{"formula": "Mo", "sg": "Im-3m", "case": "(110) surface, 11.1 Å film", "expt.": "work function 4.95 eV ((110) face)", "xc": "r2SCAN+D3(BJ)-ATM+SOC", "vacuum work function [eV]": 4.52}